| crystal | space group | case | theory | remark | result | experimental value |
|---|---|---|---|---|---|---|
| zinc-blende BP | F-43m | at 12 GPa | PET-MAD-S 1.6 (machine-learned potential) | - | atomic volume 11.0 Å³/atom | BP (F-43m) at ambient pressure: volume 11.77 Å³/atom (diffraction) |
| Ta₂WCN₂ | P3m1 | - | SevenNet-0 (machine-learned potential) | - | G_VRH 110.0 GPa; isotropic Young's modulus in the Voigt–Reuss–Hill (VRH) scheme 288.1 GPa; stiffness matrix element C11 399.4 GPa; stiffness matrix element C12 159.7 GPa; stiffness matrix element C13 155.6 GPa; stiffness matrix element C33 546.2 GPa | - |
| Sr2N | R-3m | - | GGA-PBEsol | - | stiffness matrix element C13 4.77 GPa; stiffness matrix element C33 45.26 GPa; stiffness matrix element C44 2.44 GPa; polycrystalline Poisson's ratio ν (Hill average) 0.322 | - |
| BaCd | Pm-3m | - | GGA-PBEsol | doubtful | electron-phonon resistivity at 300 K 23.1 μΩ·cm | - |
| ordered AlP₀.₇₅As₀.₂₅ | P4̄m2 | - | GGA-PBEsol | - | bulk modulus B0 83 GPa | - |
| aluminum nitride | - | - | GGA-PBEsol | - | mass per unit volume 3.253 g cm⁻³; average nearest-neighbor distance 1.891 Å; average nearest-neighbor distance around Al (CN = 4) 1.894 Å | density 3.25 g/cm³ (hexagonal, 293 K) |
| gallium arsenide | - | -1.2% uniaxial strain along [110] | GW (G0W0@PBE) | - | theoretical minimum direct band gap 1.320 eV | unstrained GaAs (sphalerite, F-43m): band gap 1.42 eV (298 K) |
| ordered Sc₀.₅Al₀.₅N | P4̄m2 | - | PBEsol on HSE06 bands + spin-orbit coupling | doubtful | spherically averaged electron mobility μn (300 K) 276.8 cm²/(V s); μe,ab (300 K) 295.9 cm²/(V s); electron mobility along the c axis at 300 K 238.7 cm²/(V s); electron mobility at 300 K averaged over directions in the strained plane 295.9 cm²/(V s); μe at 300 K (⊥ strained plane) 238.7 cm²/(V s) | - |
| half-Heusler HfPtGe | - | - | DFT-LDA | - | directional harmonic mean hole mass ⟨1/mh*⟩⁻¹ 0.323 m_e; G_VRH 67.71 GPa; isotropic Young's modulus in the Voigt–Reuss–Hill (VRH) scheme 179.8 GPa; stiffness matrix element C11 238.3 GPa; stiffness matrix element C12 141.8 GPa | - |
| sodium | Im3̄m | - | GGA-PBEsol | - | N(E) within ~0.2 eV of EF 0.462 states/eV per atom; average Fermi velocity 10.59 10⁵ m/s; G_VRH 2.74 GPa; isotropic Young's modulus in the Voigt–Reuss–Hill (VRH) scheme 7.35 GPa; stiffness matrix element C11 8.67 GPa; stiffness matrix element C12 7.32 GPa | shear modulus 2.53 GPa (bcc, 298 K), Young's modulus 6.8 GPa (bcc, 298 K), C11 7.3 GPa (cubic, single crystal, 298 K, adiabatic), C12 6.3 GPa |
| boron nitride | P6̄m2 | at 1.5 GPa | rev-vdW-DF2 | - | stiffness matrix element C33 50.75 GPa; stiffness matrix element C44 7.97 GPa; polycrystalline Poisson's ratio ν (Hill average) 0.227 | BN (cubic, F-43m) at ambient pressure: Poisson's ratio 0.15 |
| aluminum diboride | P6/mmm | - | GGA-PBEsol | - | atomic volume 8.5 Å³/atom | - |
| Hf2CuAl | P4/mmm | - | GGA-PBEsol | - | stiffness matrix element C13 105.7 GPa; stiffness matrix element C33 176.3 GPa; stiffness matrix element C44 79.49 GPa; free-carrier plasma energy averaged over all directions 4.231 eV; intraband plasma frequency ωp (E ∥ ab) 4.620 eV; ⟨ρλ⟩ (orientational average) 12.70 10⁻¹⁶ Ω m² | - |
| MgPb₃Se₄ | Pm3̄m | - | SCAN | - | E_form -0.72 eV per atom | - |
| silver gallium telluride | I4̄2d | - | DFT-LDA | - | atomic volume 28.7 Å³/atom | volume 29.51 Å³/atom (diffraction) |
| rocksalt scandium nitride | Fm3̄m | +0.75% biaxial strain in the (001) plane | WC | - | theoretical VBM–CBM gap 0.00 eV | unstrained ScN (Fm-3m): band gap 0.9 eV |